When CoN [F-43m] is calculated with DFT-r2SCAN, the V/N is 9.6 Å³ per atom.
When delta-HfN is calculated with DFT-r2SCAN, the V/N is 11.6 Å³ per atom. In experiments on HfN (Fm-3m), the volume is 11.53 Å³/atom (diffraction).
We ran DFT-r2SCAN on ZrNb3V8B8C4 [Cmmm] and found that its V/N is 10.0 Å³ per atom.
We ran DFT-r2SCAN on Sc2NbWC3H [R-3m] and found that its V/N is 11.4 Å³ per atom.
When MgHf2InB4 [Pmm2] is calculated with DFT-r2SCAN, the V/N is 12.8 Å³ per atom.
When TiNbNH [P3m1] is calculated with DFT-r2SCAN, the V/N is 10.2 Å³ per atom.
We ran DFT-PBEsol on LaY2BiTa2O12 [P2/c] and found that its V/N is 12.9 Å³ per atom.
We ran DFT-r2SCAN on Fe3CoSi8 [C2/m] and found that its V/N is 12.4 Å³ per atom.